First-principles data

Q: What does HSE06 give for Bi at the Te position (site 1 of 2) in Cu₂MgSSiTe₃ (Cm) (substituted fraction x = 1/12)?
A: The computed largest energy gap near the Fermi level is 1.359 eV and the computed energy gap between occupied and unoccupied states is 0.000 eV.

As measured, undoped Cu2HgS4Sn (I-42m) has a band gap of 0.83 eV (powder, UV/Vis/NIR diffuse reflectance).
Task: estimate the LDA result for Al at the Cu position in Cu₂HgS₄Sn (I-42m) (25% Al doping).
Answer: computed largest energy gap near the Fermi level 0.622 eV and computed energy gap between occupied and unoccupied states 0.000 eV

Q: What does HSE06 give for Ba at the Rb position in F₄Rb₂V (I4/mmm) (substituted fraction x = 1/8)?
A: The computed largest energy gap near the Fermi level is 2.850 eV and the computed energy gap between occupied and unoccupied states is 0.000 eV.

Task: estimate the HSE06 result for a neutral O vacancy (next to 6 La) in La3Y2LuO9 (P3m1) (45-atom cell).
Answer: computed largest energy gap near the Fermi level 3.392 eV and computed energy gap between occupied and unoccupied states 1.712 eV

Task: estimate the HSE06 result for a neutral vacancy on the Zn sublattice in CsCuSe₂Zn (Cmme) (supercell size: 30 atoms) (remark: doubtful: the run may have ended in a false, metastable or unconverged electronic or spin state).
Answer: computed largest energy gap near the Fermi level 1.980 eV and computed energy gap between occupied and unoccupied states 0.660 eV

Q: What does GW (G₀W₀@r2SCAN) give for Se at the O position (site 3 of 3) in KLaO₆Ti₂ (Amm2) (substituted fraction x = 1/24)?
A: The computed largest energy gap near the Fermi level is 3.554 eV and the computed energy gap between occupied and unoccupied states is 3.554 eV.

Q: What does DD-r2SCANH give for a neutral native Cd interstitial in aluminate sodalite Al₆Cd₄O₁₂Te (supercell size: 46 atoms) (remark: doubtful)?
A: The computed largest energy gap near the Fermi level is 2.926 eV.

When undoped BeTe (F-43m) is measured, the band gap is 2.8 eV.
Q: What does r2SCAN0 give for Sn at the Te position in B3 beryllium telluride (substituted fraction x = 1/27) (remark: doubtful: the k-mesh, or the interpolation on it, may be too coarse)?
A: The computed largest energy gap near the Fermi level is 1.073 eV and the computed energy gap between occupied and unoccupied states is 1.073 eV.

Task: estimate the HSE06 result for potassium chromite (P6₃/mmc) (remark: not the ground state).
Answer: computed largest energy gap near the Fermi level 4.122 eV, computed energy gap between occupied and unoccupied states 4.122 eV and maximum local spin moment 2.655 μB

Task: estimate the r2SCAN+rVV10 result for Sn at the Ga position (site 4 of 4) in Ga₄In₂P₅Sb (Cm) (substituted fraction x = 1/12).
Answer: computed largest energy gap near the Fermi level 0.692 eV and computed energy gap between occupied and unoccupied states 0.000 eV

Task: estimate the r2SCAN result for a neutral Zn-on-Hg antisite in HgSSe₂Zn₂ (Cm) (supercell size: 36 atoms).
Answer: computed largest energy gap near the Fermi level 0.994 eV and computed energy gap between occupied and unoccupied states 0.994 eV

As measured, undoped BeO (P63mc) has a band gap of 10.6 eV.
Task: estimate the HSE06 result for Br at the O position in beryllium monoxide (P4₂/mnm) (substituted fraction x = 1/32).
Answer: computed largest energy gap near the Fermi level 8.077 eV and computed energy gap between occupied and unoccupied states 0.000 eV

When Mg0.5Zn0.5O (alloy) is measured, the band gap is 4.5 eV (film).
Q: What does PBEsol give for a neutral O vacancy (site 1 of 6) in MgZnO2 (Cm) (36-atom cell)?
A: The computed largest energy gap near the Fermi level is 1.613 eV and the computed energy gap between occupied and unoccupied states is 1.613 eV.

Q: What does HSE06 give for Si at the Ge position (site 2 of 3) in calcium metagermanate wollastonite (substituted fraction x = 1/6)?
A: The computed largest energy gap near the Fermi level is 5.474 eV and the computed energy gap between occupied and unoccupied states is 5.474 eV.

Measurements on undoped Nb2O5 (amorphous) find a band gap of 3.4 eV.
Task: estimate the HSE06 result for Ca at the Nb position in B-diniobium pentoxide (substituted fraction x = 1/8) (remark: doubtful: the cell isn't fully relaxed).
Answer: computed largest energy gap near the Fermi level 2.162 eV, computed energy gap between occupied and unoccupied states 2.162 eV, total spin moment per cell 1 μB and maximum local spin moment 1.062 μB

Task: estimate the HSE06 result for Zn substituting for In (site 3 of 4) in In4Al3P3As4 (Cm) (1 in 12).
Answer: computed largest energy gap near the Fermi level 1.353 eV and computed energy gap between occupied and unoccupied states 0.000 eV

Task: estimate the N12 result for ScAgH4Cr2O10 (P-1).
Answer: computed largest energy gap near the Fermi level 1.526 eV and computed energy gap between occupied and unoccupied states 1.526 eV

Q: What does GW (G₀W₀@HSE06) give for Ge₂O₈TiZr (Cmm2)?
A: The computed largest energy gap near the Fermi level is 4.088 eV and the computed energy gap between occupied and unoccupied states is 4.088 eV.

Q: What does r2SCAN give for a neutral vacancy on the O sublattice (site 1 of 2) in BC₂F₂LiO₄ (Cmcm) (supercell size: 40 atoms) (remark: doubtful)?
A: The computed largest energy gap near the Fermi level is 3.027 eV.

Q: What does SCAN+rVV10 give for a neutral S-on-W antisite in a sheet of WMoS4 (24-atom cell) (remark: doubtful)?
A: The computed largest energy gap near the Fermi level is 0.582 eV.

Measurements on undoped BeS (F-43m) find a band gap of 5.5 eV.
Q: What does HSE06 give for Sn at the Be position in zinc blende beryllium monosulfide (substituted fraction x = 1/27)?
A: The computed largest energy gap near the Fermi level is 2.123 eV and the computed energy gap between occupied and unoccupied states is 1.104 eV.

Task: estimate the TASK result for Te substituting for Sc in Sc4C3 (I-43d) (1 in 16).
Answer: computed largest energy gap near the Fermi level 1.056 eV and computed energy gap between occupied and unoccupied states 0.000 eV

Q: What does HISS give for a neutral native Mn interstitial in BaMnO₈S₂ (P321) (supercell size: 36 atoms)?
A: The computed largest energy gap near the Fermi level is 3.970 eV, the computed energy gap between occupied and unoccupied states is 0.566 eV, the total spin moment per cell is 18 μB and the maximum local spin moment is 4.303 μB.

Task: estimate the PBEsol result for S at the N position (next to 4 Sc) in AlN₂Sc (R3m) (substituted fraction x = 1/16).
Answer: computed largest energy gap near the Fermi level 1.676 eV and computed energy gap between occupied and unoccupied states 0.282 eV

Q: What does HISS give for monoclinic sodium hexafluorovanadate(III) (remark: doubtful)?
A: The computed largest energy gap near the Fermi level is 5.313 eV.

Task: estimate the PBEsol result for Si substituting for Sb in BaCdSbF (P4/nmm) (25% Si).
Answer: computed largest energy gap near the Fermi level 0.223 eV and computed energy gap between occupied and unoccupied states 0.000 eV

Q: What does r2SCAN0 give for a neutral vacancy on the Sn sublattice (site 1 of 2) in MgO₆Sn₃Zn₂ (Pmm2) (supercell size: 24 atoms)?
A: The computed largest energy gap near the Fermi level is 1.237 eV and the computed energy gap between occupied and unoccupied states is 1.074 eV.

Task: estimate the r2SCANh result for Ga substituting for Al in Al2BiSbO8 (Cmmm) (1 in 4) (remark: doubtful).
Answer: computed largest energy gap near the Fermi level 1.748 eV

Q: What does r2SCAN give for a neutral Te vacancy in Pb5S2SeTe2 (C2/m) (30-atom cell)?
A: The computed largest energy gap near the Fermi level is 0.500 eV and the computed energy gap between occupied and unoccupied states is 0.439 eV.

Task: estimate the CAM-B3LYP result for S at the O position (next to 3 Li and 3 Nb) in trilithium niobate (I-43m) (substituted fraction x = 1/16).
Answer: computed largest energy gap near the Fermi level 7.639 eV and computed energy gap between occupied and unoccupied states 7.639 eV

Task: estimate the r2SCAN+D3(BJ)-ATM result for Ag at the Cu position in copper(I) tetracyanoborate (P-43m) (substituted fraction x = 1/4).
Answer: computed largest energy gap near the Fermi level 3.436 eV and computed energy gap between occupied and unoccupied states 3.436 eV

Q: What does HISS give for Pb₈STe₇ (P-1)?
A: The computed largest energy gap near the Fermi level is 1.142 eV and the computed energy gap between occupied and unoccupied states is 1.142 eV.